compound & space group & functional & result & experimental value \\
\hline
Sr2TiMoO6 & I4/m, no. 87 & r2SCAN+U & net spin moment 0.00 μB per atom & - \\
(C4H8O2)(I2) & C2/m, no. 12 & r2SCAN+D4 & formation energy -0.29 eV/atom & - \\
Li5ON & P6_3/mmc, no. 194 & HSE & calculated bandgap energy 3.72 eV & - \\
LaGdC4 & Cmmm, no. 65 & r²SCAN & formation energy -0.28 eV/atom & - \\
La3BeO & Pm-3m, no. 221 & r²SCAN & net spin moment 0.00 μB per atom & - \\
Mn3Fe2Se6 & P-3m1 & r²SCAN & mean atomic volume 22.2 A^3/atom & - \\
CsNaCrO4 & P63 & r2SCAN+rVV10 & rigidity modulus 9 GPa; Young modulus 25 GPa & - \\
Sr2YNbO6 & P2_1/c, no. 14 & HSE & calculated Eg^dir 4.97 eV; D_calc 5.38 g/cm^3; formation energy with respect to competing phases -17 meV per atom & band gap = 3.9 eV (powder, diffuse reflectance) \\